SnCaBa2Se3S (space group Pm) by HSE06 hybrid DFT => formation energy -1.76 eV per atom
Ti3Cu (space group Pm-3n) by HSE06 hybrid DFT => volume 15.4 Å³ per atom [experiment: Ti3Cu (P4/mmm): volume 15.53 Å³/atom (diffraction)]
NiPtSb2 (space group P-3m1) by DFT (PBEsol) => elastic constant C13 102.5 GPa, elastic constant C33 222.2 GPa, elastic constant C44 51.17 GPa, Poisson's ratio (Hill average) 0.349, longitudinal speed of sound in a polycrystal 4.189 km/s, transverse speed of sound in a polycrystal 2.017 km/s
BeO2 (space group Pa-3) by DFT (PBEsol) => shear modulus (Hill average) 169.4 GPa, Young's modulus (Hill average) 401.9 GPa, elastic constant C11 363.8 GPa, elastic constant C12 138.8 GPa, elastic constant C44 222.8 GPa
AgNi7 (space group Fm-3m) by PBEsol+SOC => net magnetic moment 0.48 μB per atom
TaCu (space group P-6m2) by RPA@r2SCAN => formation energy 0.27 eV per atom
Al4GaAs4Sb (space group I-4m2) by PET-MAD-S 1.6 (machine-learned potential) => lowest optical phonon at the zone centre (negative if imaginary) 60.53 cm⁻¹
Hf3SSe5 (space group P3m1) by r2SCAN+rVV10 => lowest optical phonon at the zone centre (negative if imaginary) 17.99 cm⁻¹
AlAgO2 (space group P6_3/mmc), -1.5% (11-20) biaxial strain by r2SCAN meta-GGA (remark: without LO-TO splitting) => highest zone-center phonon frequency 829 cm⁻¹ [experiment: unstrained AlAgO2 (3-layer polytype, R-3m): highest zone-centre phonon 711 cm⁻¹ (powder, Raman)]
MnCu2I4 (space group I-42m) by HSE06 hybrid DFT => net magnetic moment 0.00 μB per atom
PbCd3Se4 (space group Cm) by DFT (PBEsol) => volume 28.3 Å³ per atom
CrMo2NbO6 (space group R3) by PBEsol+DMFT => largest lasting moment of a d shell in the paramagnet 2.650 μB, largest instantaneous moment of a d shell 2.874 μB
HfRhCuAl (space group F-43m) by HSE06 hybrid DFT => elastic constant C44 49.27 GPa, Poisson's ratio (Hill average) 0.388, longitudinal speed of sound in a polycrystal 4.678 km/s, transverse speed of sound in a polycrystal 2.004 km/s, elastic Debye temperature 272.0 K
AlInMgTe4 (space group I-4), ε = +2% along [100], all other strain components zero by r2SCAN meta-GGA => energy relative to the unstrained cell 1.633 meV/atom, uniaxial stress, positive in tension 0.756 GPa
AlGa2AsSe2S (space group Cm) by DFT (PBEsol) => volume 23.6 Å³ per atom
BiSeBr (space group P6_3mc), +2.25% (0001) biaxial strain by vdW-DF3-opt1 => volume 31.6 Å³ per atom